First-principles data

Crystal	Symmetry	System	lab value	Functional	Result
C18H16O4S2	P21/c, #14	-	a = 12.164, b = 8.759, c = 7.875 Å (single crystal, 293 K, single-crystal diffraction, on the paper's own axes)	HSE06+D3	a 12.04 Å; unit-cell parameter b 8.773 Å; length of lattice vector c 7.756 Å; calculated density 1.477 g/cc; average distance from each atom to its closest neighbor 1.217 Å; conventional unit-cell parameter β 98.32 deg
RuPdNi2B2	Fmm2	-	-	DFT-r2SCAN	a 4.492 Å; unit-cell parameter b 7.341 Å; length of lattice vector c 7.354 Å; calculated density 9.490 g/cc; average distance from each atom to its closest neighbor 2.201 Å; minimum distance from Pd to its nearest neighbors 2.260 Å
Au6Sn5	C2/c, #15	-0.75% (001) biaxial strain	-	DFT-r2SCAN	a 12.05 Å; unit-cell parameter b 7.642 Å; length of lattice vector c 10.91 Å; calculated density 11.85 g/cc; average distance from each atom to its closest neighbor 2.763 Å; minimum distance from Sn to its nearest neighbors 2.711 Å
ZnGa3	Cmmm, #65	-	-	DFT-PBEsol	a 5.791 Å; unit-cell parameter b 8.284 Å; length of lattice vector c 2.816 Å; calculated density 6.749 g/cc; average distance from each atom to its closest neighbor 2.816 Å
CuFeCl3Br	P1	-	-	DFT-PBEsol	a 5.479 Å; unit-cell parameter b 5.549 Å; length of lattice vector c 6.360 Å; calculated density 3.276 g/cc; average distance from each atom to its closest neighbor 2.233 Å
Pb3ZrTiSnO9	Cm, #8	-1.5% (010) biaxial strain	-	DFT-r2SCAN	a 9.996 Å; unit-cell parameter b 5.787 Å; length of lattice vector c 6.979 Å; calculated density 8.421 g/cc; average distance from each atom to its closest neighbor 2.070 Å; minimum distance from Sn to its nearest neighbors 2.003 Å
Pb4H6Cl10Si4	P-1	-1.2% uniaxial strain along [100]	-	r2SCAN+D3(BJ)	a 6.718 Å; unit-cell parameter b 9.567 Å; length of lattice vector c 9.810 Å; calculated density 3.545 g/cc; average distance from each atom to its closest neighbor 1.935 Å; minimum distance from Pb to its nearest neighbors 1.764 Å
C9H5N	P-1, #2	-1.5% (001) biaxial strain	-	r2SCAN+D3(BJ)	a 3.701 Å; unit-cell parameter b 8.663 Å; length of lattice vector c 10.24 Å; calculated density 1.323 g/cc; average distance from each atom to its closest neighbor 1.147 Å; minimum distance from H to its nearest neighbors 1.080 Å
Co8InGaAl6	Fmmm, #69	-	-	DFT-PBEsol	a 5.729 Å; unit-cell parameter b 8.105 Å; length of lattice vector c 16.16 Å; calculated density 7.238 g/cc; average distance from each atom to its closest neighbor 2.446 Å
CClN	Pmmn	at 1.5 GPa	CClN (Pmmn): a = 3.977, b = 5.684, c = 5.74 Å (diffraction, on the paper's own axes)	HSE06+D3	a 3.672 Å; unit-cell parameter b 5.410 Å; length of lattice vector c 5.568 Å; calculated density 1.846 g/cc; average distance from each atom to its closest neighbor 1.304 Å; minimum distance from N to its nearest neighbors 1.156 Å
Hf2FeIr3	Cmmm, #65	+0.75% strain applied along the [001] axis	-	DFT-PBEsol	a 4.007 Å; unit-cell parameter b 12.26 Å; length of lattice vector c 3.754 Å; calculated density 17.81 g/cc; average distance from each atom to its closest neighbor 2.700 Å; minimum distance from Ir to its nearest neighbors 2.664 Å
Co2NiGa	P4/mmm, #123	spin-parallel state	-	DFT-PBEsol	a 3.466 Å; length of lattice vector c 3.677 Å; calculated density 9.257 g/cc; average distance from each atom to its closest neighbor 2.451 Å
Ge2Te5	C2/m, #12	-	-	DFT-HSE06	a 14.10 Å; unit-cell parameter b 4.148 Å; length of lattice vector c 9.767 Å; calculated density 5.631 g/cc; average distance from each atom to its closest neighbor 2.735 Å; conventional unit-cell parameter β 126.1 deg
Rh8Ge	I4/mmm, #139	-3% (110) biaxial strain	-	DFT-r2SCAN	a 8.108 Å; length of lattice vector c 3.703 Å; calculated density 12.25 g/cc; average distance from each atom to its closest neighbor 2.587 Å; minimum distance from Ge to its nearest neighbors 2.559 Å; longest Ge–neighbour distance in the first coordination sphere 2.759 Å
CuGeF4	C2/c, #15	pressure: 9 GPa	-	DFT-r2SCAN	a 6.655 Å; unit-cell parameter b 10.72 Å; length of lattice vector c 4.875 Å; calculated density 5.040 g/cc; average distance from each atom to its closest neighbor 1.935 Å; minimum distance from F to its nearest neighbors 1.845 Å
NaIn4I5	R-3m, #166	+2.4% (0001) biaxial strain	-	DFT-HSE06	a 4.993 Å; length of lattice vector c 59.00 Å; calculated density 4.368 g/cc; average distance from each atom to its closest neighbor 3.471 Å; minimum distance from Na to its nearest neighbors 3.355 Å; longest Na–neighbour distance in the first coordination sphere 3.355 Å
CdMgSTe	I-4m2, #119	pressure: 4 GPa	-	DFT-r2SCAN	a 5.623 Å; length of lattice vector c 11.18 Å; calculated density 5.572 g/cc; average distance from each atom to its closest neighbor 2.627 Å; minimum distance from Cd to its nearest neighbors 2.601 Å; longest Cd–neighbour distance in the first coordination sphere 2.986 Å
PtNi4	I4/m, #87	-	-	DFT-PBEsol	a 5.644 Å; length of lattice vector c 3.577 Å; calculated density 12.53 g/cc; average distance from each atom to its closest neighbor 2.475 Å; minimum distance from Ni to its nearest neighbors 2.461 Å; longest Ni–neighbour distance in the first coordination sphere 2.564 Å
SmCo3B2	P6/mmm	-	a = 5.11 Å (298 K)	DFT-PBEsol	a 5.048 Å; length of lattice vector c 2.892 Å; calculated density 9.075 g/cc; average distance from each atom to its closest neighbor 2.193 Å; minimum distance from Sm to its nearest neighbors 2.892 Å; longest Sm–neighbour distance in the first coordination sphere 2.915 Å
C2N2O6S2	C2/c	at 1.5 GPa	-	r2SCAN+D3(BJ)	a 6.594 Å; unit-cell parameter b 7.651 Å; length of lattice vector c 11.30 Å; calculated density 2.483 g/cc; average distance from each atom to its closest neighbor 1.350 Å; minimum distance from C to its nearest neighbors 1.279 Å
Ba2WCuO6	I4/mmm, #139	+1% (001) biaxial strain	-	DFT-r2SCAN	a 5.611 Å; length of lattice vector c 8.645 Å; calculated density 7.540 g/cc; average distance from each atom to its closest neighbor 2.119 Å; minimum distance from Cu to its nearest neighbors 2.022 Å; longest Cu–neighbour distance in the first coordination sphere 2.022 Å
Ag2SiTe3	Imm2, #44	-	-	DFT-r2SCAN	a 4.365 Å; unit-cell parameter b 13.08 Å; length of lattice vector c 6.403 Å; calculated density 5.694 g/cc; average distance from each atom to its closest neighbor 2.611 Å; minimum distance from Te to its nearest neighbors 2.496 Å
Hf3Ti3CoSeS	P-6, #174	-	-	DFT-r2SCAN	a 7.034 Å; length of lattice vector c 3.429 Å; calculated density 9.596 g/cc; average distance from each atom to its closest neighbor 2.570 Å; minimum distance from Se to its nearest neighbors 2.733 Å; longest Se–neighbour distance in the first coordination sphere 2.781 Å
Sc2Ni6B	Fm-3m, #225	-	-	DFT-r2SCAN	a 7.510 Å; calculated density 7.101 g/cc; average distance from each atom to its closest neighbor 2.117 Å; minimum distance from Sc to its nearest neighbors 2.657 Å; longest Sc–neighbour distance in the first coordination sphere 2.657 Å